Calculated properties

PET-OMAD-S (machine-learned potential) run on Sc3InN4 (R-3m) finished: Tr(κ_L)/3 at 300 K = 11.30 W m⁻¹ K⁻¹, basal-plane (⊥ c) lattice thermal conductivity at T = 300 K = 13.24 W m⁻¹ K⁻¹, c-axis phonon thermal conductivity κ_ph at T = 300 K = 7.432 W m⁻¹ K⁻¹, κ_l,avg (300 K, no isotope scattering) = 11.31 W m⁻¹ K⁻¹
PW91 run on carobbiite (KF), biaxial ε_∥ = -1.5%, (001) plane finished: calculated min. direct gap = 6.164 eV; vs experimental value: unstrained KF (Fm-3m): band gap = 10.8 eV
DFT-PBEsol run on InAlSb2 (P-4m2), -1.5% biaxial strain in the (001) plane finished: E_strained − E_unstrained = 3.186 meV/atom, mean in-plane stress σ_∥ (positive = tensile) = -1.085 GPa
DFT (LDA) run on scheelite-type BaMoO4 finished: volume = 15.8 Å³ per atom; vs experimental value: volume = 16.67 Å³/atom (298 K, diffraction)
DFT-PBE run on zinc-blende InP finished: calculated energy gap = 0.66 eV; vs experimental value: band gap = 1.35 eV (sphalerite, at Γ)
PET-OMAD-S (machine-learned potential) run on Ba2SrHg3 (P-3m1) finished: volume = 32.9 Å³ per atom
DFT-r2SCAN run on Cu3Au-type Pt3Sn, biaxial ε_∥ = -1%, (001) plane finished: volume = 16.2 Å³ per atom; vs experimental value: unstrained Pt3Sn (Pm-3m): volume = 16.00 Å³/atom (diffraction)
DFT-r2SCAN run on RbO2 (I4/mmm) finished: density of states within about 0.2 eV of the Fermi energy = 1.909 states/eV per atom, avg. Fermi velocity v_F = 1.018 10⁵ m/s
PET-OMat-S (machine-learned potential) run on AlTiC2 (R-3m) finished: isotropic shear modulus μ (Hill approximation) = 90.38 GPa, Young's modulus E in the Hill approximation = 237.0 GPa, elastic stiffness coefficient c11 = 350.2 GPa, elastic stiffness coefficient c12 = 121.7 GPa, elastic stiffness coefficient c13 = 157.2 GPa, elastic stiffness coefficient c33 = 309.8 GPa
DFT-PBE run on MoNb2N3 (P-6m2) finished: calculated energy gap = 0.00 eV
GW (G0W0@LDA) run on PbSe (Fm-3m), lattice parameters set to BaSe values finished: calculated min. direct gap = 0.998 eV; vs experimental value: unstrained PbSe (rocksalt, Fm-3m): smallest direct gap = 0.29 eV (300 K, direct)
PET-MAD-S 1.6 (machine-learned potential) run on HfTaNb2N4 (P-6m2) finished: isotropic shear modulus μ (Hill approximation) = 184.3 GPa, Young's modulus E in the Hill approximation = 443.4 GPa, elastic stiffness coefficient c11 = 498.3 GPa, elastic stiffness coefficient c12 = 162.7 GPa, elastic stiffness coefficient c13 = 85.34 GPa, elastic stiffness coefficient c33 = 572.0 GPa
DFT-PBEsol run on Ti2Ag (I4/mmm) finished: volume = 16.6 Å³ per atom
DFT-PBEsol run on CuAu-ordered Ga2PAs (P-4m2), -3% biaxial strain in the (001) plane finished: calculated min. direct gap = 1.161 eV; vs experimental value: GaP0.5As0.5 (alloy, F-43m): smallest direct gap = 2.04 eV (polycrystal, 1e+17 carriers per cm³, 300 K, electroreflectance)
DFT-PBEsol run on KO3Br (R3m) finished: bulk modulus = 21 GPa; vs experimental value: bulk modulus = 18.8 GPa (powder, high-pressure X-ray diffraction)
DFT-PBEsol run on CsCl-type IrGa, lattice parameters set to IrAl values finished: calculated energy gap = 0.00 eV